Calculated properties

We ran DFT-HSE06 on betaII-Li₃VO₄ and found that its calculated electronic band gap is 5.6 eV. Experimentally, Li3VO4 (Pmn21) has an optical gap of 3.87 eV (single crystal, UV-visible transmission edge).

We ran DFT-PBEsol on Ti₃Mo₂N₅ (space group No. 166) and found that its calculated electronic band gap is 0.0 eV.

We ran DFT-HSE06 on Hf₂ZrSSe₅ (space group No. 156) ((0001)-plane biaxial strain: +1.6%, cell clamped out of plane) and found that its calculated electronic band gap is 1.1 eV.

We ran PBE0 on Cu2GeO2 (space group C2/c) and found that its calculated electronic band gap is 3.1 eV.

We ran DFT-PBEsol on a freestanding sheet of ordered Hf₀.₅Zr₀.₅Se₂ and found that its calculated electronic band gap is 0.3 eV.

We ran RPBE on ordered Ga₁.₅Al₀.₅O₃ (space group No. 8) and found that its calculated electronic band gap is 2.8 eV. Experiment gives Ga1.5Al0.5O3 (alloy, monoclinic beta, C2/m) a band gap of 5.15 eV (film, XPS energy loss onset).

We ran DFT-PBEsol on CuRh₂N₂Cl₂ (space group No. 160) (+1.5% biaxial strain parallel to (112̄0)) and found that its calculated electronic band gap is 0.0 eV.

We ran PBE+D3 on K₂CuSb (space group No. 63) (+1% biaxial strain parallel to (001)) and found that its calculated electronic band gap is 1.1 eV.